Compound; Space group; Case; Functional; Remark; Result; lab value
Fe2WMoO8; P2; +0.8% biaxial strain in the (010) plane; PBE; -; "lattice constant a 4.731 Å; lattice constant b 5.671 Å; lattice constant c 5.019 Å; density 6.406 g/cm³; mean distance to the nearest neighbour 1.902 Å; shortest distance from O to its first shell of neighbours 1.816 Å"; -
GeBiInTe₄; -; ultrathin sheet, -1.2% uniaxial strain along a shortest lattice vector; HSE06; doubtful: the cells may differ in a second way, such as a distortion that only some of them made, so their differences needn't come from the stated change; electron affinity 5.1 eV; -
Zn2SSe; R3m; -; PBEsol; -; static dielectric constant 10; -
ZnMgO₂; Ima2; +1.5% uniaxial strain along [010]; HSE06@PBE; -; calculated band gap 3.6 eV; ZnMgO2 (alloy, P63mc): band gap 4.5 eV (film)
nickel ditelluride (NiTe₂); -; ultrathin sheet; PBEsol; -; density of states within about 0.2 eV of the Fermi level 0.527 states/eV per atom; -
Cr₈Zn₃FeO₁₆; Pmm2; -; PBE+U; -; net magnetic moment 0.1 μB per atom; -
Mo₂Si₅C₇; R3m; +1% biaxial strain in the (0001) plane; PBEsol; -; "lattice constant a 3.122 Å; lattice constant c 55.37 Å; density 4.437 g/cm³; mean distance to the nearest neighbour 1.918 Å; shortest distance from Si to its first shell of neighbours 1.889 Å; longest distance from Si to its first shell of neighbours 1.915 Å"; -
tin(II) selenide (SnSe); -; ultrathin sheet, +1% biaxial strain in its plane; PBE; -; "mean distance to the nearest neighbour 2.722 Å; height between the outermost atoms 2.757 Å; shortest distance from Se to its first shell of neighbours 2.722 Å"; -
delta-molybdenum mononitride; P6₃mc; -1.5% uniaxial strain along [0001]; PBE; -; calculated band gap 0.0 eV; unstrained MoN (hexagonal, ordered, P63mc): band gap 0 eV (a metal, no gap)
ZnPb₃Te₄; R3̄m; -; PET-MAD-S 1.6 (machine-learned potential); -; formation energy -0.4 eV per atom; -
GeSiS₄; I4̄; +3.6% uniaxial strain along [110]; HSE06; -; calculated smallest direct gap 3.691 eV; -
yttrium(III) bromide (YBr₃); Pm3̄m; -; HSE06; -; calculated smallest direct gap 4.716 eV; -
NiAsSe₃; C2/m; +4.5% shear strain between [100] and [010]; rev-vdW-DF2; -; "mean distance to the nearest neighbour 2.434 Å; shortest distance from Se to its first shell of neighbours 2.394 Å; longest distance from Se to its first shell of neighbours 2.672 Å"; -
Fe4Co3Pd; Cmmm; -; MACE-MPA-0 (machine-learned potential); -; formation energy 0.0 eV per atom; -
Ga₂InMn₉; P6̄2m; -1% biaxial strain in the (0001) plane; LDA; -; net magnetic moment 0.3 μB per atom; -
Ni₂Co₃Si₁₀; I4/mmm; -; PBEsol; -; density of states within about 0.4 eV of the Fermi level 0.217 states/eV per atom; -
HfZr₂O₆; I4/mmm; -; vdW-DF-cx; -; calculated band gap 3.3 eV; -
Sn2Ge2Se5S3; -; sheet, -1.2% biaxial strain in its plane; HSE06@PBE; doubtful: the step to a band edge, which was taken from another method's bands, may not hold here; calculated smallest direct gap 0.933 eV; -
Zr₂GeSiO₈; I4̄; +1.5% biaxial strain in the (110) plane; HSE06@PBE; -; calculated smallest direct gap 6.108 eV; -
gamma-HMnO2; P21/c; -; MS2; -; net magnetic moment 0.0 μB per atom; -
MnS; P63/mmc; -0.8% uniaxial strain along [11-20]; PBE; -; largest spin moment on one atom 3.798 μB; unstrained MnS (α, Fm-3m): ordered moment 5 μB (for Mn, 4.2 K)
Zn₅Mg₃S₈; Pm; -; r²SCAN; -; "shortest distance from Zn to its first shell of neighbours 2.327 Å; longest distance from Zn to its first shell of neighbours 2.376 Å"; -
Pb3HfTi2O9; Cm; -; PBEsol; -; mean distance from the Hf site to its 6 nearest neighbours 2.072 Å; -
V2S5; I4/mmm; -; PBEsol; -; density of states within about 0.2 eV of the Fermi level 0.648 states/eV per atom; -
CrLaGe₃; P6₃/mmc; spins alternating (0001) planes; PBE; -; calculated band gap 0.0 eV; CrLaGe3 (hexagonal, P63/mmc): band gap 0 eV (metallic, no gap)
In3As2Sb; P3m1; -; PBEsol; -; volume 30 Å³ per atom; -
GeSc₂Te₄; -; ultrathin sheet, +0.8% uniaxial strain along a shortest lattice vector; SCAN; -; ionization potential 5.5 eV; -
TaNbO5; P2/m; -1.5% biaxial strain in the (010) plane; PBEsol; -; "lattice constant a 6.101 Å; lattice constant b 3.801 Å; lattice constant c 7.220 Å; density 7.019 g/cm³; mean distance to the nearest neighbour 1.939 Å; shortest distance from Ta to its first shell of neighbours 1.917 Å"; -
monoclinic zirconium oxide; -; +1% uniaxial strain along [010]; HSE06@PBE; -; calculated smallest direct gap 5.655 eV; unstrained ZrO2 (monoclinic, P21/c): smallest direct gap 5.3 eV (electron energy loss spectroscopy)
Ni6SnGeSi; P-6; -; MACE-MPA-0 (machine-learned potential); -; "shear modulus (Hill average) 35.66 GPa; Young's modulus (Hill average) 98.81 GPa; elastic constant C11 201.3 GPa; elastic constant C12 138.4 GPa; elastic constant C13 129.0 GPa; elastic constant C33 142.7 GPa"; -
PtHfS₄; P2/m; -0.75% biaxial strain in the (100) plane; HSE06@PBE; -; calculated band gap 1.4 eV; -
cubic tantalum mononitride; -; -; optB88-vdW; -; "density of states within about 0.2 eV of the Fermi level 0.377 states/eV per atom; mean Fermi velocity 10.14 10⁵ m/s"; -